Calculations on B20 manganese monogermanide with DFT-HSE06 yield a net magnetic moment μ of 1.36 μB per atom. In experiments on it, the saturation moment per atom is 0.95 μB (B20, in a saturating field, 5 K, approximate; field-induced technical saturation above about 13 T, helimagnet, magnetization curves). With r²SCAN+SOC, we obtain for In5MnLa (space group P4/mmm) (+1% biaxial strain in the (100) plane) a net magnetic moment μ of 0.47 μB per atom. With DFT (LDA), we obtain for PuSb (space group Fm-3m) (+1.5% biaxial strain in the (001) plane) a net magnetic moment μ of 2.50 μB per atom. Experiment gives unstrained PuSb (Fm-3m) a saturation moment per atom of 0.34 μB (single crystal, 5 K, SQUID magnetization). With WC, we obtain for holmium monoselenide (space group I4/mmm) a net magnetic moment μ of 0.00 μB per atom.